Within DFT-HSE06, CdLiAgSiS4 (space group I-4, #82) is found to have a calculated electronic band gap of 2.87 eV.
AgZn2GaSe4 (space group Pm) was studied in DFT-HSE06, where its calculated electronic band gap equals 0.57 eV.
Within DFT-HSE06, Hf3ZrBi2As2 (space group P3m1) is found to have a calculated electronic band gap of 0.00 eV.
Within r2SCAN+D4, Si2CN4 (space group Aea2, #41) is found to have a calculated electronic band gap of 4.93 eV.
GaCuSb (space group I4mm, #107) was studied in HSE06+D3(BJ), where its calculated electronic band gap equals 0.00 eV.
Al4CoPt2 (space group P4/mmm, #123) was studied in PBEsol+SOC, where its calculated electronic band gap equals 0.00 eV.
Al2Ir2FeMnTa2 (space group P-4m2, #115) was studied in DFT (LDA), where its calculated electronic band gap equals 0.00 eV.
As measured, unstrained HfO2 (amorphous) has a band gap of 5.7 eV (electron energy loss spectroscopy). HfO2 (space group Pbcn, #60) (+0.75% [001] uniaxial strain) was studied in DD-RSH-CAM, where its calculated electronic band gap equals 7.46 eV.
In the lab, unstrained TiNi (austenite, Pm-3m) shows a band gap of 0 eV (metallic, no gap). Within HISS, TiNi (space group P-3, #147) (+2.25% shear deformation between [0001] and [1-100]) is found to have a calculated electronic band gap of 0.00 eV.
Within DFT (LDA), SrRh2SiGe (space group I4mm) is found to have a calculated electronic band gap of 0.00 eV.
LiP3O8 (space group C2/m) (on the lattice of LiAs3O8) was studied in DFT-r2SCAN, where its calculated electronic band gap equals 3.09 eV.
SnCdSSe (space group P63mc, #186) was studied in r2SCAN+rVV10, where its calculated electronic band gap equals 0.62 eV.
ScGe2BiTe5 (space group P3m1, #156) ((0001)-plane biaxial strain: -1%) was studied in DFT-HSE06, where its calculated electronic band gap equals 0.96 eV.
Within WC, Ir4Fe11Mn (space group Pm-3m, #221) is found to have a calculated electronic band gap of 0.00 eV.
Within HSE06+D3(BJ), CSe2 (space group Cmce, #64) (under an applied pressure of 3 GPa) is found to have a calculated electronic band gap of 1.85 eV.
ZrBi12O20 sillenite was studied in DFT-HSE06, where its calculated electronic band gap equals 3.48 eV.
PbPd2Lu2Li2Si (space group R3m, #160) was studied in mTASK, where its calculated electronic band gap equals 0.57 eV.
Within BEEF-vdW, NiVTiSi3 (space group Amm2, #38) is found to have a calculated electronic band gap of 0.00 eV.
Within r2SCAN+SOC, AlNi2PtSc4 (space group R-3m, #166) is found to have a calculated electronic band gap of 0.00 eV.
Within HSE12, Sn4B2TeSe (space group P-6m2, #187) is found to have a calculated electronic band gap of 0.00 eV.
Within optB88-vdW, PtNi2Ti (space group P4/mmm, #123) ((001)-plane biaxial strain: +1.5%) is found to have a calculated electronic band gap of 0.00 eV.
Hf3TiBi2As2 (space group P-3m1) (P-3m1 order with 0% unlike pairs) was studied in vdW-DF-cx, where its calculated electronic band gap equals 0.00 eV.
Within DFT-r2SCAN, KAsS3 (space group Immm, #71) is found to have a calculated electronic band gap of 1.49 eV.
Within BLYP+U+SOC, DyCd3 (space group Fm-3m, #225) (remark: not the ground state) is found to have a calculated electronic band gap of 0.00 eV.
SnAsSe2 (space group P21/m, #11) was studied in DFT-HSE06, where its calculated electronic band gap equals 0.00 eV.
Within PBE0, Cs3RbOI2 (space group Immm) (+1% biaxial strain in the (001) plane) is found to have a calculated electronic band gap of 2.71 eV.
In experiments on NiCe (Cmcm), the band gap is 0 eV (a metal, no gap). NiCe (space group Pm-3m, #221) was studied in DFT-r2SCAN, where its calculated electronic band gap equals 0.00 eV.
In7N2PAs4 (space group Imm2, #44) (under an applied pressure of 1.5 GPa) was studied in optPBE-vdW, where its calculated electronic band gap equals 0.00 eV.
K2Cs4SbP (space group P-6m2, #187) (+2% [0001] uniaxial strain) was studied in DFT-PBEsol, where its calculated electronic band gap equals 0.21 eV.
AlCoFe6 (space group P4/mmm, #123) was studied in DFT (LDA), where its calculated electronic band gap equals 0.00 eV.
Within DFT-r2SCAN, CuTcF6 (space group R-3, #148) ((0001)-plane biaxial strain: -0.75%) is found to have a calculated electronic band gap of 0.00 eV.
Zn2Sb2O7 (space group C2/m) (+1.2% uniaxial strain along [001]) was studied in GW (G0W0@HSE06), where its calculated electronic band gap equals 4.35 eV.